Calculated properties

- β-NbBiO4: DFT-HSE06 calculated bandgap 4.0 eV; vs lab value: band gap 3.36 eV (powder, diffuse reflectance)
- NiYSi (Pnma): DFT-r2SCAN calculated bandgap 0.0 eV
- Ba2(CN2)I2 (C2/m): DFT-HSE06 calculated bandgap 4.7 eV
- hexagonal Y2O2S (P-3m1): DFT-HSE06 calculated bandgap 4.1 eV; vs lab value: band gap 4.6 eV
- ordered LiBr0.5Cl0.5 (P4/mmm): DFT-r2SCAN calculated bandgap 6.5 eV
- AlHg2CuTe4 (I-42m): DFT-HSE06 calculated bandgap 1.0 eV
- ZnZr8Hf2Sb5 (I422): DFT-PBEsol calculated bandgap 0.0 eV
- Ti2Sc2O7 (Fd-3m): DD-RSH-CAM calculated bandgap 4.8 eV
- double perovskite CrSr2SbO6 (I4/m): r2SCAN+U calculated bandgap 2.2 eV
- Sn8Ga7Pt8Sb (F-43m): DFT-r2SCAN calculated bandgap 0.0 eV
- MgRb2O2 (Ibam): DFT-HSE06 calculated bandgap 4.1 eV
- Al3PtZr2 (R-3m): DFT-r2SCAN calculated bandgap 0.0 eV
- Pt11PS24 (R-3): rev-vdW-DF2 calculated bandgap 0.0 eV
- HoAsSe (Pnma): DFT-HSE06 (remark: 4f levels left out) calculated bandgap 0.0 eV
- Zn2SeS (I-42d): DFT-HSE06 calculated bandgap 2.8 eV
- AgZn2InS4 (I-42m): G0W0 with spin-orbit coupling calculated bandgap 2.3 eV; vs lab value: Ag0.5In0.5ZnS2 (alloy): optical gap 1.95 eV (solid solution of ZnS and AgInS2)
- Ga15OsSi8Te8 (C2): DFT-HSE06 calculated bandgap 0.0 eV
- BeIn2Se4 (I-42m): G0W0 with spin-orbit coupling calculated bandgap 2.2 eV
- Sb2TeSe2 (R-3m): r2SCAN+D4 calculated bandgap 0.6 eV
- Sc4Te2Se (R-3m): DFT-PBEsol calculated bandgap 0.0 eV
- Cu2ZnSiTe3S (P1): DFT-HSE06 calculated bandgap 1.5 eV
- Sn3SrO4 (P-62c): DFT-HSE06 calculated bandgap 2.4 eV
- HfSe3 (P2_1/m): DFT-HSE06 calculated bandgap 1.0 eV; vs lab value: band gap 1.02 eV
- HgIn4Se3 (Pmn21): HSEsol calculated bandgap 0.1 eV